Calculations on A15 AuTi₃ with WC (remark: doubtful: the average over energy may be far from the value at the Fermi level itself, and can even change the other way) yield a N(E) within ~0.2 eV of EF of 0.975 states/eV per atom. Calculations on B2 CoFe (Pm-3m) with AM05 yield a N(E) within ~0.2 eV of EF of 0.755 states/eV per atom, a DOS spin polarization near EF of -64.87 %, a shear modulus (VRH average) of 101.1 GPa, a Hill-averaged Young's modulus of 262.6 GPa, an elastic stiffness coefficient c11 of 294.4 GPa and an elastic stiffness coefficient c12 of 178.6 GPa. With LDA, we obtain for CoRu₃ (#44) ([010] axis strained uniaxially by -1.5%) a N(E) within ~0.2 eV of EF of 1.099 states/eV per atom, an avg. Fermi velocity vF of 3.741 10⁵ m/s, a DOS spin polarization near EF of 4.88 % and a largest on-site spin moment of 0.271 μB. With LDA, we obtain for Fe₄Pt (#139) a N(E) within ~0.2 eV of EF of 1.157 states/eV per atom, a DOS spin polarization near EF of -40.53 % and a largest on-site spin moment of 2.686 μB. With PBE, we obtain for ε-Ag₃Sn (+1.5% (001) biaxial strain, out-of-plane dimension fixed) a N(E) within ~0.2 eV of EF of 0.287 states/eV per atom and a mean in-plane normal stress in the tension-positive convention of 2.259 GPa. Calculations on Pt2Ru3 (I4/mmm) with PBEsol yield a N(E) within ~0.2 eV of EF of 1.144 states/eV per atom. With PBE, we obtain for C₅Mo₂TaW₂ (#156) (pressurized to 4.5 GPa) a N(E) within ~0.2 eV of EF of 0.282 states/eV per atom. Calculations on CoGeTi (#189) (+0.75% (0001) biaxial strain) with PBE (remark: doubtful: the average over energy may be far from the value at the Fermi level itself, and can even change the other way) yield a N(E) within ~0.2 eV of EF of 0.817 states/eV per atom and a DOS spin polarization near EF of 14.30 %. Calculations on rock-salt YS (Fm-3m) with LDA yield a N(E) within ~0.2 eV of EF of 0.415 states/eV per atom, an avg. Fermi velocity vF of 9.549 10⁵ m/s, a shear modulus (VRH average) of 51.92 GPa, a Hill-averaged Young's modulus of 135.2 GPa, an elastic stiffness coefficient c11 of 286.0 GPa and an elastic stiffness coefficient c12 of 28.09 GPa. In experiments on it, the shear modulus is 48.88 GPa (single crystal, isotropic average of ultrasonic single-crystal elastic constants), the Young's modulus is 125.5 GPa (single crystal, isotropic average of ultrasonic single-crystal elastic constants), the C11 is 250 GPa and the C12 is 20 GPa. Calculations on NbTe₂ (#160) with r2SCAN+rVV10 yield a N(E) within ~0.2 eV of EF of 0.915 states/eV per atom and an avg. Fermi velocity vF of 2.612 10⁵ m/s. With r²SCAN, we obtain for GeRu₂ (#194) (pressurized to 4.5 GPa) a N(E) within ~0.2 eV of EF of 0.923 states/eV per atom, a DOS spin polarization near EF of -50.29 % and a largest on-site spin moment of 1.108 μB. With SCAN, we obtain for Co₆FePt (#123) (+1.5% (110) biaxial strain) a N(E) within ~0.2 eV of EF of 0.750 states/eV per atom, a DOS spin polarization near EF of -60.18 % and a largest on-site spin moment of 2.856 μB. With PBEsol, we obtain for Sn (#74) (-4.5% (001) biaxial strain) a N(E) within ~0.2 eV of EF of 0.423 states/eV per atom, an avg. Fermi velocity vF of 12.91 10⁵ m/s and a mean in-plane normal stress in the tension-positive convention of -5.524 GPa. Calculations on HfN (#194) with PBE yield a N(E) within ~0.2 eV of EF of 0.254 states/eV per atom. Calculations on Hf₂MoN₄Nb (#187) (+0.5% (0001) biaxial strain) with PBEsol yield a N(E) within ~0.2 eV of EF of 0.435 states/eV per atom, an E(ε) − E(0) of 0.972 meV atom⁻¹ and a mean in-plane normal stress in the tension-positive convention of 2.960 GPa. Calculations on Co₃Fe₂Ni (#156) with PBE yield a N(E) within ~0.2 eV of EF of 1.127 states/eV per atom, a DOS spin polarization near EF of -66.57 % and a largest on-site spin moment of 2.535 μB. Calculations on AgBi₂In (#187) with SCAN (remark: doubtful) yield a N(E) within ~0.2 eV of EF of 0.532 states/eV per atom. With WC, we obtain for Hg₂STe (#123) (cell parameters taken from Eu₂STe) a N(E) within ~0.2 eV of EF of 0.675 states/eV per atom and an avg. Fermi velocity vF of 4.926 10⁵ m/s. With PBE, we obtain for RhRu₂ (#63) (-3% (100) biaxial strain) a N(E) within ~0.2 eV of EF of 0.803 states/eV per atom. Calculations on Se₃W (#129) with LDA (remark: doubtful) yield a N(E) within ~0.2 eV of EF of 0.367 states/eV per atom. With PW91, we obtain for C₂Hf₅N₃ (#166) a N(E) within ~0.2 eV of EF of 0.226 states/eV per atom. With r²SCAN, we obtain for Nb4W3Mo (Pm) (-4.5% biaxial strain in the (001) plane, other dimensions held) a N(E) within ~0.2 eV of EF of 0.504 states/eV per atom, an E(ε) − E(0) of 128.5 meV atom⁻¹ and a mean in-plane normal stress in the tension-positive convention of -30.11 GPa. With PBE, we obtain for LaO₆Ti₂Yb (#123) a N(E) within ~0.2 eV of EF of 0.261 states/eV per atom. Calculations on a 2D sheet of NbSSe (isotropic in-plane strain of +0.75%) with LDA yield a N(E) within ~0.2 eV of EF of 0.902 states/eV per atom, an E(ε) − E(0) of 1.443 meV atom⁻¹ and an average in-plane stress (tensile positive) of 1.037 N/m. Calculations on HfRhGe (P-62m) (+1.5% biaxial strain in the (0001) plane) with r²SCAN yield a N(E) within ~0.2 eV of EF of 0.656 states/eV per atom, an E(ε) − E(0) of 4.595 meV atom⁻¹ and a mean in-plane normal stress in the tension-positive convention of 3.100 GPa. Calculations on Gd₂GeSi (#38) (+0.8% (001) biaxial strain) with PBEsol yield a N(E) within ~0.2 eV of EF of 0.706 states/eV per atom, an avg. Fermi velocity vF of 3.223 10⁵ m/s, a DOS spin polarization near EF of -25.76 %, a largest on-site spin moment of 6.871 μB, an E(ε) − E(0) of 1.521 meV atom⁻¹ and a mean in-plane normal stress in the tension-positive convention of 1.527 GPa. Calculations on dhcp Al (#194) (+0.75% shear, axes [1-100] and [11-20]) with PBE yield a N(E) within ~0.2 eV of EF of 0.406 states/eV per atom, an avg. Fermi velocity vF of 13.00 10⁵ m/s, an E(ε) − E(0) of 0.068 meV atom⁻¹ and a shear component of the stress tensor of 0.175 GPa. Calculations on GeNb₃Pt₃Si₂Sn (#6) with r²SCAN yield a N(E) within ~0.2 eV of EF of 0.385 states/eV per atom. With LDA, we obtain for CNbSiW (#25) a N(E) within ~0.2 eV of EF of 0.436 states/eV per atom and an avg. Fermi velocity vF of 4.122 10⁵ m/s. Calculations on Pb3SiC2 (P3m1) (at 0.5 GPa) with PBEsol yield a N(E) within ~0.2 eV of EF of 0.287 states/eV per atom. Calculations on AuCoSb₄ (#12) (cell parameters taken from CoAuBi₄) with rev-vdW-DF2 yield a N(E) within ~0.2 eV of EF of 0.628 states/eV per atom. With r²SCAN, we obtain for Nb (Fm-3m) a N(E) within ~0.2 eV of EF of 1.347 states/eV per atom and an avg. Fermi velocity vF of 5.260 10⁵ m/s.